formula; symmetry; case; measured; method; net magnetization [μB/atom]
ZrMoS4; P2/m; -; -; HSE06 hybrid DFT; 0.33
CrTiCN; Cm; ε_biax = +2.4% in the (001) plane; -; DFT (PBEsol); 0.00
L10 FePd; P4/mmm; -; Fe0.5Pd0.5 (alloy, Fm-3m): saturation moment per atom = 1.586 μB; revPBE; 1.63
Fe3PtPd; P4mm; with the lattice vectors of Fe3PtNi; -; DFT (PBE); 1.64
Na2NiCl4; I41/amd; ε_biax = +1.5% in the (001) plane; -; DFT (PBEsol); 0.29
WVS2Se2; P-6m2; on the lattice of WMoS2Se2; -; PBE+D3(BJ); 0.14
Y2CrB6C4; Pbam; -; -; DFT (PBE); 0.00
Heusler ZnCo2Ge; -; with the lattice vectors of MnCo2Ge; -; DFT (PBE); 0.07
MoMn; Cmmm; +1% uniaxial strain parallel to [100]; -; DFT-LDA; 0.57
CrVO4-III; -; -; -; PBE+U; 0.50
In2Mn2O7; Fd-3m; spins ferromagnetic; -; HSE06 hybrid DFT; 0.55
V2SSeTe2; P3m1; -; -; DFT-LDA; 0.27
Fe4Co3; R3; -; -; DFT (PBEsol); 2.11
PdCo2; P-3m1; -; -; PW91; 1.23
KCrP2S7; C2; -; -; r2SCAN meta-GGA; 0.27
CuMnAs; Pmm2; ε_biax = -0.5% in the (001) plane; -; DFT (PBE); 0.92